Computed values

When alpha-iron (+3% biaxial strain in the (111) plane) is calculated with PET-OMat-S (machine-learned potential), the V/N is 11.9 Å3/atom. Experimentally, unstrained Fe (Im-3m) has a volume of 11.64 Å³/atom (10 K, diffraction).

When Cd1 O6 Sr2 W1 (Imm2, no. 44) is calculated with PET-OMat-S (machine-learned potential), the V/N is 14.6 Å3/atom.

We ran PET-OMat-S (machine-learned potential) on As4 Cd1 Ge2 Sn1 (Cm, no. 8) (remark: without LO-TO splitting) and found that its maximum zone-center phonon frequency (no LO-TO splitting) is 247 cm-1.

We ran LDA on C7 Ge5 (Cm, no. 8) (at 4 GPa) and found that its DOS near EF (about ±0.4 eV) is 0.147 states/eV per atom.

When CsCl-type TmCd (Pm-3m) is calculated with PBEsol, the magnetic moment is 0.64 μ_B/atom.

We ran PBEsol on an ultrathin sheet of Cr1 S8 Sn2 W1 (+3% biaxial strain in its plane) (remark: doubtful) and found that its WF is 3.96 eV.

We ran GW (G0W0 from PBE) on rock-salt lead sulfide and found that its calculated band-gap energy is 0.77 eV. In experiments on it, the band gap is 0.39 eV (300 K).

When anti-CdCl2-type cesium oxide is calculated with PBE, the electron effective mass m* is 0.44 m0.